DFT results

According to r²SCAN and r²SCAN+rVV10, SnSr4S5 [I4] has a largest Pockels coefficient of 11.1 pm/V, a largest n3r of 151 pm/V and a largest n3r over the permittivity along the field of 11.6 pm/V.
At the r²SCAN and r²SCAN+rVV10 level, In2ZnSeS3 [P1] shows a largest Pockels coefficient of 4.49 pm/V, a largest n3r of 64.8 pm/V and a largest n3r over the permittivity along the field of 6.80 pm/V.
At the r2SCAN level, chalcopyrite ZnGeP2 [I-42d] shows a largest Pockels coefficient of 3.00 pm/V, a largest n3r of 103 pm/V and a largest n3r over the permittivity along the field of 8.46 pm/V.
At the r2SCAN level, Ti2ZnLa2O8 [P-4m2] shows a largest Pockels coefficient of 0.99 pm/V, a largest n3r of 10.6 pm/V and a largest n3r over the permittivity along the field of 0.67 pm/V.
According to r2SCAN, KSn4P3O12 [R3c] has a largest Pockels coefficient of 1.49 pm/V, a largest n3r of 8.92 pm/V and a largest n3r over the permittivity along the field of 1.28 pm/V.
According to r2SCAN, PtSi3As2 [P1] has a largest Pockels coefficient of 3.16 pm/V, a largest n3r of 236 pm/V and a largest n3r over the permittivity along the field of 12.1 pm/V.
At the r2SCAN level, c-boron monoarsenide shows a largest Pockels coefficient of 0.50 pm/V, a largest n3r of 14.1 pm/V, a largest n3r over the permittivity along the field of 1.51 pm/V and a refractive index of 3.053. When it is measured, the refractive index is 3.04 (at 908 nm, Fabry-Perot interference).
At the r2SCAN level, SnAg2SrS4 [I222] shows a largest Pockels coefficient of 3.47 pm/V, a largest n3r of 52.6 pm/V and a largest n3r over the permittivity along the field of 3.77 pm/V.
According to r2SCAN, ZnCu2SiSe3S [Cm] has a largest Pockels coefficient of 1.94 pm/V, a largest n3r of 43.9 pm/V and a largest n3r over the permittivity along the field of 4.25 pm/V.
According to r2SCAN, AlSrSi5O2N7 [P1] has a largest Pockels coefficient of 4.66 pm/V, a largest n3r of 31.3 pm/V and a largest n3r over the permittivity along the field of 2.21 pm/V.
According to r2SCAN, Ag2BaSiS4 [I222] has a largest Pockels coefficient of 3.33 pm/V, a largest n3r of 43.7 pm/V and a largest n3r over the permittivity along the field of 3.86 pm/V.
According to r2SCAN, HfCaGe2O7 [C2] has a largest Pockels coefficient of 6.83 pm/V, a largest n3r of 41.8 pm/V and a largest n3r over the permittivity along the field of 1.96 pm/V.